Computed values

- orthorhombic TiScLiO4 in No. 74: r2SCAN+U formation energy -3.31 eV per atom
- rhombohedral Fe3Mn3O8 in No. 166: r2SCAN density 5.10 g/cm³, formation energy with respect to competing phases 8 meV per atom, E_coh per atom 5.17 eV per atom, density of states at the Fermi level 0.39 per eV per atom
- cubic ordered Na0.125Li0.875F in No. 225: HSE06 formation energy -3.00 eV per atom
- orthorhombic RbI2Cl in No. 62: PBE average volume per atom 42.7 Å³ per atom
- trigonal Al2Ca5As2S5 in No. 156: r2SCAN calculated energy band gap 1.58 eV
- orthorhombic Ag2S in No. 63: HSEsol calculated smallest direct gap 1.59 eV, density 5.94 g/cm³, formation energy with respect to competing phases 53 meV per atom; vs observed: Ag2S (P21/c): band gap 0.92 eV (powder, diffuse reflectance spectroscopy); Ag2S (beta): density 7.32 g/cm³ (298 K)
- CaCoO2 in Fd-3m: r2SCAN average volume per atom 11.4 Å³ per atom
- tetragonal Cs2O in No. 137: PBE formation energy -0.90 eV per atom; vs observed: Cs2O (hexagonal, R-3m): formation enthalpy -346 kJ/mol, or -1.195 eV/atom (298 K)
- 1201-type CoSr2TlO5: r2SCAN (remark: the magnetic order is undecided) maximum on-site magnetic moment 2.26 μ_B, μ_0M 0.28 T, magnitude of the spin polarization at the Fermi level 47 %, energy change from FM to the most stable non-FM ordering 0.0 meV per magnetic atom
- orthorhombic HgAg2SI2 in No. 36: r2SCAN magnetization M 0.00 μB/atom
- CaNi3In2 in P6/mmm, compare: mixture: LDA volume V calculated within the local density approximation (LDA) 16.41 Å³ per atom, E_form calculated within the LDA -0.278 eV per atom
- KHgAs in P63/mmc: HSEsol average volume per atom 29.3 Å³ per atom; vs observed: volume 29.24 Å³/atom (diffraction)
- orthorhombic SnAg2RaTe4 in No. 20: r2SCAN+rVV10 average volume per atom 34.7 Å³ per atom
- orthorhombic perovskite GaGdO3: r2SCAN formation energy -2.94 eV per atom
- CsReCl4 in P4/mmm: r2SCAN+rVV10 density 3.33 g/cm³, formation energy with respect to competing phases 108 meV per atom, E_coh per atom 3.72 eV per atom
- rhombohedral V2MnN3 in No. 166: PBE shear modulus of elasticity 214 GPa, Young's modulus of elasticity 520 GPa
- YV2B6 in P6/mmm: PBE formation energy -0.69 eV per atom
- cubic Pt7Sb in No. 225: r2SCAN density 19.40 g/cm³, E_coh per atom 5.39 eV per atom, density of states at the Fermi level 1.17 per eV per atom
- cubic ZnPt2Zr in No. 225: PBE formation energy -0.83 eV per atom
- Na2UF6 in P-31m: r2SCAN+U calculated smallest direct gap 2.27 eV
- triclinic V2CuO6 in No. 2: r2SCAN average volume per atom 12.3 Å³ per atom
- RbPt4Tl in Cm: LDA average volume per atom 20.9 Å³ per atom
- orthorhombic C2O2N2S2 in No. 18: r2SCAN+D4 magnetization M 0.00 μB/atom
- ScTiB4 in P6/mmm: the RPA on formation and cohesion (on PBEsol's orbitals) (remark: from hcp Ti) E_f (RPA) -0.96 eV per atom